Simulation summary

ordered InP<sub>0.5</sub>As<sub>0.5</sub> [P-4m2], +0.75% [001] uniaxial strain / GFN1-xTB (tight binding) (remark: without LO-TO splitting) / highest optical phonon frequency at Γ: 325 cm-1
INa [Fm-3m], -1.5% [111] uniaxial strain / r2SCAN (remark: doubtful: differences from other cells or methods may come from unequal k-meshes, smearings or other settings; without LO-TO splitting) / highest optical phonon frequency at Γ: 116 cm-1; vs measured: INa (Fm-3m): highest zone-centre phonon = 115 cm⁻¹ (film, far-infrared transmission)
O<sub>2</sub>Si [P6<sub>2</sub>22], +0.5% [0001] uniaxial strain / Vashishta (force field) (remark: without LO-TO splitting) / highest optical phonon frequency at Γ: 590 cm-1; vs measured: unstrained O2Si (rutile (stishovite), P42/mnm): highest zone-centre phonon = 967 cm⁻¹ (Raman scattering)
Mg<sub>2</sub>O<sub>3</sub>Zn [I4/mmm], -0.75% (001) biaxial strain / PBEsol (remark: without LO-TO splitting) / highest optical phonon frequency at Γ: 555 cm-1
ordered ZnCl<sub>1.5</sub>Br<sub>0.5</sub> [P3m1] / PET-MAD-S 1.6+D3(BJ) (machine-learned potential) (remark: without LO-TO splitting) / highest optical phonon frequency at Γ: 272 cm-1
Al<sub>2</sub>IrRh [P4/mmm], ε<sub>biax</sub> = +2% in the (001) plane, all other strains zero / r2SCAN (remark: without LO-TO splitting) / highest optical phonon frequency at Γ: 405 cm-1
O<sub>2</sub>PbSeSn [P4/mmm] / PET-OMat-S (machine-learned potential) (remark: without LO-TO splitting) / highest optical phonon frequency at Γ: 531 cm-1
cubic Br<sub>3</sub>CsPb [Pm-3m] / PBE (remark: without LO-TO splitting) / highest optical phonon frequency at Γ: 71 cm-1
HfO<sub>2</sub> [P4<sub>2</sub>/nmc], ε<sub>biax</sub> = +2% in the (110) plane, all other strains zero / CHGNet 0.3.0+D3(BJ) (machine-learned potential) (remark: without LO-TO splitting) / highest optical phonon frequency at Γ: 623 cm-1; vs measured: unstrained HfO2 (P21/c): highest zone-centre phonon = 773 cm⁻¹ (Raman scattering)
O<sub>4</sub>SiTi [Cmmm], +0.5% (010) biaxial strain / PET-MAD-S 1.6 (machine-learned potential) (remark: without LO-TO splitting) / highest optical phonon frequency at Γ: 858 cm-1
ordered Si<sub>0.5</sub>Ge<sub>0.5</sub> [Pmm2], ε<sub>biax</sub> = +3% in the (001) plane, all other strains zero / r2SCAN (remark: without LO-TO splitting) / highest optical phonon frequency at Γ: 446 cm-1; vs measured: Si0.5Ge0.5 (diamond-type random alloy, Fd-3m): highest zone-centre phonon = 490 cm⁻¹ (film, 300 K, Raman scattering)
B<sub>4</sub>N<sub>3</sub>P [Imm2] / PBE+D3(BJ) (remark: without LO-TO splitting) / highest optical phonon frequency at Γ: 1531 cm-1
MgS [P6<sub>3</sub>mc] / PBE (remark: without LO-TO splitting) / highest optical phonon frequency at Γ: 405 cm-1; vs measured: MgS (Fm-3m): highest zone-centre phonon = 240 cm⁻¹ (infrared spectroscopy)
CsCl-type RbI [Pm-3m], +2% biaxial strain in the (001) plane / RPBE (remark: without LO-TO splitting) / highest optical phonon frequency at Γ: 31 cm-1; vs measured: RbI (Fm-3m): highest zone-centre phonon = 76 cm⁻¹ (film, far-infrared transmission)
Cu<sub>5</sub>Pt [C2/m] / EAM (force field) (remark: without LO-TO splitting) / highest optical phonon frequency at Γ: 280 cm-1
Al5P2As2Sb [I-4m2] / PET-OMAD-S+D3(BJ) (machine-learned potential) (remark: without LO-TO splitting) / highest optical phonon frequency at Γ: 442 cm-1